Calculated properties

When Cu2As4S3Cl2 in P21/m is calculated with r²SCAN+rVV10, the dE_g/dP is -11.5 meV/GPa, the theoretical derivative of the band gap with respect to ln V is 0.28 eV, the theoretical change in the smallest direct energy gap per unit volumetric strain is 0.16 eV and the B is 24.7 GPa. When F6 Ga2 Zr1 in C2/m is calculated with r²SCAN+rVV10, the dE_g/dP is 413 meV/GPa, the theoretical derivative of the band gap with respect to ln V is -2.72 eV and the B is 6.6 GPa. We ran r²SCAN+rVV10 on As2 Bi1 Sr5 in I4/mcm and found that its dE_g/dP is 23.6 meV/GPa, its theoretical derivative of the band gap with respect to ln V is -0.81 eV, its theoretical change in the smallest direct energy gap per unit volumetric strain is -0.01 eV, its relative change in magnetic moment per unit volumetric strain, (dM/M)/(dV/V) is -0.05 and its B is 34.3 GPa. We ran r2SCAN meta-GGA on BaY2PdO5 in P4/mbm and found that its dE_g/dP is 20.5 meV/GPa, its theoretical derivative of the band gap with respect to ln V is -3.00 eV, its theoretical change in the smallest direct energy gap per unit volumetric strain is -3.20 eV and its B is 146 GPa. When Ag1 Ca1 Cu2 F8 in I4̄ is calculated with r2SCAN meta-GGA, the dE_g/dP is 25.7 meV/GPa, the theoretical derivative of the band gap with respect to ln V is -1.38 eV, the theoretical change in the smallest direct energy gap per unit volumetric strain is -1.38 eV, the relative change in magnetic moment per unit volumetric strain, (dM/M)/(dV/V) is 0.11 and the B is 53.5 GPa. When Ag2 F6 Mn1 in P4₂/mnm is calculated with r²SCAN+U, the dE_g/dP is -48.1 meV/GPa, the theoretical derivative of the band gap with respect to ln V is 2.69 eV, the theoretical change in the smallest direct energy gap per unit volumetric strain is 2.88 eV, the relative change in magnetic moment per unit volumetric strain, (dM/M)/(dV/V) is -0.29 and the B is 55.9 GPa. We ran r²SCAN+rVV10 on Ca1 Cd1 Cl2 H2 O2 in P3m1 and found that its dE_g/dP is 81.1 meV/GPa, its theoretical derivative of the band gap with respect to ln V is -3.91 eV, its theoretical change in the smallest direct energy gap per unit volumetric strain is -4.02 eV and its B is 48.2 GPa. We ran r²SCAN+U+rVV10 on Ba1 F8 Mn1 Sn2 in P1̄ and found that its dE_g/dP is 49.9 meV/GPa, its theoretical derivative of the band gap with respect to ln V is -1.71 eV, its theoretical change in the smallest direct energy gap per unit volumetric strain is -1.87 eV, its relative change in magnetic moment per unit volumetric strain, (dM/M)/(dV/V) is 0.00 and its B is 34.2 GPa. We ran r²SCAN+rVV10 on Bi2 Br9 Cs3 in P3̄m1 and found that its dE_g/dP is -129 meV/GPa, its theoretical derivative of the band gap with respect to ln V is 2.03 eV, its theoretical change in the smallest direct energy gap per unit volumetric strain is 1.55 eV and its B is 15.8 GPa. In the lab, it shows a bulk modulus of 12.3 GPa (powder). We ran r²SCAN+rVV10 on C₁₁H₁₂ClN₃S₂ in P1̄ and found that its dE_g/dP is -85.5 meV/GPa, its theoretical derivative of the band gap with respect to ln V is 0.98 eV, its theoretical change in the smallest direct energy gap per unit volumetric strain is 0.77 eV and its B is 11.5 GPa. When Ba5 Bi2 O10 in Cc is calculated with r2SCAN meta-GGA, the dE_g/dP is 24.4 meV/GPa, the theoretical derivative of the band gap with respect to ln V is -1.35 eV, the theoretical change in the smallest direct energy gap per unit volumetric strain is -1.71 eV and the B is 55.3 GPa. We ran r²SCAN+U on Ba1 Cr2 Ni1 O8 in R3̄ and found that its dE_g/dP is -18.6 meV/GPa, its theoretical derivative of the band gap with respect to ln V is 1.01 eV, its theoretical change in the smallest direct energy gap per unit volumetric strain is 0.94 eV, its relative change in magnetic moment per unit volumetric strain, (dM/M)/(dV/V) is -0.01 and its B is 54.0 GPa. We ran r²SCAN+rVV10 on KHCO3 in P21/c and found that its dE_g/dP is 166 meV/GPa, its theoretical derivative of the band gap with respect to ln V is -4.42 eV, its theoretical change in the smallest direct energy gap per unit volumetric strain is -4.42 eV and its B is 26.7 GPa. When As2 K2 Si1 in Ibam is calculated with r²SCAN+rVV10, the dE_g/dP is 10.6 meV/GPa, the theoretical derivative of the band gap with respect to ln V is -0.27 eV, the theoretical change in the smallest direct energy gap per unit volumetric strain is 0.25 eV and the B is 25.2 GPa. When Ge1 O4 V1 in I4̄ is calculated with r²SCAN+U, the dE_g/dP is 39.7 meV/GPa, the theoretical derivative of the band gap with respect to ln V is -0.66 eV, the theoretical change in the smallest direct energy gap per unit volumetric strain is 0.14 eV, the relative change in magnetic moment per unit volumetric strain, (dM/M)/(dV/V) is 0.00 and the B is 16.7 GPa. When C₂₄H₁₀N₂Na₂O₁₈Zn₄ in C2/m is calculated with r²SCAN+rVV10, the dE_g/dP is -20.2 meV/GPa, the theoretical derivative of the band gap with respect to ln V is 0.63 eV, the theoretical change in the smallest direct energy gap per unit volumetric strain is 0.35 eV and the B is 31.2 GPa. When Ba4 Ca1 O15 Zr5 in I4̄2m is calculated with r2SCAN meta-GGA, the dE_g/dP is 17.8 meV/GPa, the theoretical derivative of the band gap with respect to ln V is -2.78 eV and the B is 156 GPa. We ran r2SCAN meta-GGA on GaO in Imm2 and found that its dE_g/dP is 107 meV/GPa, its theoretical derivative of the band gap with respect to ln V is -7.96 eV, its theoretical change in the smallest direct energy gap per unit volumetric strain is -8.16 eV and its B is 74.1 GPa. When In2 Mg2 S1 Se4 in P3̄m1 is calculated with r²SCAN+rVV10, the dE_g/dP is 44.1 meV/GPa, the theoretical derivative of the band gap with respect to ln V is -1.62 eV, the theoretical change in the smallest direct energy gap per unit volumetric strain is -1.62 eV and the B is 36.9 GPa. When As2 Ge1 Sr1 in I4̄2d is calculated with r²SCAN+rVV10, the dE_g/dP is -70.2 meV/GPa, the theoretical derivative of the band gap with respect to ln V is 2.88 eV, the theoretical change in the smallest direct energy gap per unit volumetric strain is 0.00 eV and the B is 41.0 GPa. We ran r²SCAN+rVV10 on Cl12 Cs4 Sb1 Tl1 in I4₁/amd and found that its dE_g/dP is -103 meV/GPa, its theoretical derivative of the band gap with respect to ln V is 1.53 eV and its B is 14.8 GPa. We ran r²SCAN+U+rVV10 on Cl5 K2 Mo1 O1 in Pnma and found that its dE_g/dP is -61.0 meV/GPa, its theoretical derivative of the band gap with respect to ln V is 1.13 eV, its theoretical change in the smallest direct energy gap per unit volumetric strain is 0.57 eV, its relative change in magnetic moment per unit volumetric strain, (dM/M)/(dV/V) is 0.05 and its B is 18.4 GPa. We ran r2SCAN meta-GGA on Ba5(BO3)3Br in C2221 and found that its dE_g/dP is 56.1 meV/GPa, its theoretical derivative of the band gap with respect to ln V is -3.63 eV, its theoretical change in the smallest direct energy gap per unit volumetric strain is -4.28 eV and its B is 64.8 GPa. We ran r2SCAN meta-GGA on Ca(BF4)F in C2/c and found that its dE_g/dP is 114 meV/GPa, its theoretical derivative of the band gap with respect to ln V is -1.01 eV, its theoretical change in the smallest direct energy gap per unit volumetric strain is -1.01 eV and its B is 8.8 GPa.